Nb6CuPb [Pm-3, #200] was studied in optPBE-vdW (remark: doubtful: it includes the strain energy of another functional's geometry), where its energy of mixing from Nb3Cu and Nb3Pb in the Pm-3n structure equals 60.98 meV/atom. Rhodium substituting for gallium (site 1 of 2) in 3R-gallium selenide (substitution level 1/14) was studied in HSE06+D3(BJ), where its theoretical widest gap near the Fermi level equals 0.901 eV, its theoretical gap between filled and empty levels equals 0.901 eV, its net spin moment of the cell equals 2 μB and its largest spin moment on one atom equals 1.135 μB. When undoped GaSe (R3m) is measured, the band gap is 2.1 eV (Photoluminescence). Within DFT (PBEsol), bromine substituting for selenium in NaCl-type tin selenide (substitution level 1/16) (remark: doubtful) is found to have a substitution energy of 0.05 eV. Mg2Y [I41/amd, #141] was studied in DFT-LDA (remark: doubtful: it includes the strain energy of another functional's geometry), where its energy of formation equals -0.03 eV per atom. In experiments on Mg2Y (P63/mmc), the formation enthalpy is -42.61 kJ/mol (calorimetry). A neutral calcium vacancy in a sheet of Ca2MnBr6 (simulation box of 27 atoms) was studied in HSE06 hybrid DFT, where its ionization potential equals 7.83 eV. Pb substituting for Ge in Cu2GeTe3 [Cc] (1 in 6) was studied in PET-OMat-S (machine-learned potential), where its substitution energy equals 0.01 eV. Within PET-OMat-S (machine-learned potential), Ga8S8Te3Se [Pmm2, #25] is found to have an energy of formation of -0.59 eV per atom. A neutral zinc vacancy (site 2 of 3) in Sr2Au3Zn4Sn [P-4m2, #115] (30-atom host supercell, chemical potentials taken from the elemental phases) was studied in DFT (PBEsol), where its defect formation energy equals 0.92 eV. Within r2SCAN+D3(BJ), arsenic substituting for tellurium (site 4 of 6) in Sc2BiSbTe6 [P1, #1] (substitution level 1/18) is found to have a net spin moment of the cell of 1 μB and a largest spin moment on one atom of 0.407 μB. Within HSE06 hybrid DFT, a neutral copper-on-titanium antisite defect (next to 8 Al and 4 Ti) in Ti5Cu2Al3 [P-1, #2] (30-atom host supercell, chemical potentials taken from the elemental phases) (remark: doubtful: it includes the strain energy of another functional's geometry) is found to have a defect formation energy of 0.80 eV. AuAlSeS [Cm, #8] was studied in DFT (PBEsol), where its transverse speed of sound in a polycrystal equals 1.930 km/s and its elastic Debye temperature equals 235.2 K. Within DFT (PBEsol), a film, in (100) orientation, of Cr4Ru (around 10 Å thick, {210} surface in the parent cubic setting, substitutional W on the outermost Cr sites) is found to have a mean distance to the nearest neighbour of 2.401 Å, a height between the outermost atoms of 8.801 Å and a distance from a replaced site to the nearest atom of the rest of the film of 2.451 Å. Within HSE06 hybrid DFT, W substituting for Ta (next to 2 Nb, 8 Ta and 4 V) in Ta3NbV [C2/m] (16.7% W) is found to have a density of states within about 0.4 eV of the Fermi level of 0.973 states/eV per atom. Within HSE06 hybrid DFT, the (100) surface of Sc2Zn [I4/mmm] (9.8 Å film) is found to have a theoretical band gap of 0.00 eV. Within HSE06 hybrid DFT, Ta4Ru3Al(1 1 0) surface [P4/mmm, #123] (slab thickness = 6.3 Å) is found to have a work function of 4.48 eV. The (010) surface of VMoAs4 [Cm] (8.2 Å film) was studied in HSE12s, where its work function equals 4.72 eV. Within r2SCAN+D3(BJ), Al substituting for Hg in HgO [C2/c] (1 in 18) is found to have a lattice constant a of 6.297 Å, a lattice constant b of 3.411 Å, a lattice constant c of 6.610 Å, a mean distance from the doped site to its 2 nearest neighbours of 1.837 Å and a change in volume per atom of -4.264 %. Within MACE-MPA-0 (machine-learned potential), Cr2Co5Ir [I4/mmm] is found to have an elastic Debye temperature of 532.5 K. The (3 1 1) surface plane of Te (tellurium) [Pm-3m, #221] (slab thickness = 10.5 Å) was studied in HSE12s+SOC, where its theoretical band gap equals 0.00 eV. Experiment gives bulk Te (P3121) a band gap of 0.34 eV (300 K). YBiSe [P4/nmm, #129] was studied in r2SCAN meta-GGA (remark: doubtful: the k-mesh, or the interpolation on it, may be too coarse), where its density of states within about 0.4 eV of the Fermi level equals 0.094 states/eV per atom. Within mBEEF, YTeBr [Pmmn, #59] is found to have a theoretical widest gap near the Fermi level of 1.817 eV and a theoretical gap between filled and empty levels of 1.817 eV. Within r2SCAN meta-GGA, the neutral antimony self-interstitial in La2Ni4AuSb3 [P-4m2, #115] (30-atom host supercell, chemical potentials taken from the elemental phases) is found to have a defect formation energy of 2.38 eV. CoAgAl2 [I-4m2, #119] was studied in DFT (PBEsol), where its volume equals 13.6 Å³ per atom. Within HSEsol, a sheet of Mo4Se7S [R3m] (2 layers) (remark: doubtful) is found to have an ionization potential of 5.52 eV.